First-principles data

Ba₂BiTaO₆ (space group #12) (+1.5% [001] uniaxial strain) was studied in DFT (LDA), where its calculated band gap equals 2.3 eV. As measured, Ba2BiTaO6 (R-3) has a band gap of 3.2 eV (film, 40 nm, optical absorption).

HfFeRhIn (space group P42/mmc) was studied in DFT-r2SCAN, where its density equals 11.93 g/cm³ and its mean distance to the nearest neighbour equals 2.734 Å.